DFT results

When LaTi2O6 (space group I-42m) is calculated with LDA, the calculated VBM–CBM gap is 0.00 eV. When Sr2VInAl2S8 (space group No. 111) is calculated with HSE, the calculated VBM–CBM gap is 2.68 eV. We ran M06-2X on SnGe3S2Te2 (space group No. 8) and found that its calculated VBM–CBM gap is 2.07 eV. When Ba4Au2S4BrCl (space group No. 10) is calculated with evGW0@r²SCAN (remark: doubtful: the cells may differ in a second way, such as a distortion that only some of them made, so their differences needn't come from the stated change), the calculated VBM–CBM gap is 3.51 eV. We ran HSE on WCr4(110) (space group No. 87) (film 13.7 angstroms in thickness) and found that its calculated VBM–CBM gap is 0.00 eV. We ran HSE on BaSr(10-10) (space group No. 164) (film 11.0 angstroms in thickness) and found that its calculated VBM–CBM gap is 0.00 eV. When a (100) film of Nb3W4Mo4 (about 14 Å thick (on the ordered crystal's own axes), with Al for the outermost W) is calculated with GGA-PBEsol, the calculated VBM–CBM gap is 0.00 eV. We ran HISS+SOC on RbScTe2(11-20) (space group No. 194) (film 6.4 angstroms in thickness) and found that its calculated VBM–CBM gap is 1.95 eV. We ran HSE on Ag4ZnIn2 (space group No. 12) and found that its calculated VBM–CBM gap is 0.00 eV. We ran SCAN+rVV10 on Zn2TaN3(100) (space group No. 36) (film 9.7 angstroms in thickness) and found that its calculated VBM–CBM gap is 2.61 eV. As measured, Zn2TaN3 (alloy, P63mc) has a band gap of 2.4 eV (film, UV-Vis absorption). We ran LDA on MnFeSnF6 (space group No. 5) and found that its calculated VBM–CBM gap is 0.00 eV. When Y2SnC(11-20) (space group No. 166) (film 3.6 angstroms in thickness) is calculated with r²SCAN, the calculated VBM–CBM gap is 0.00 eV.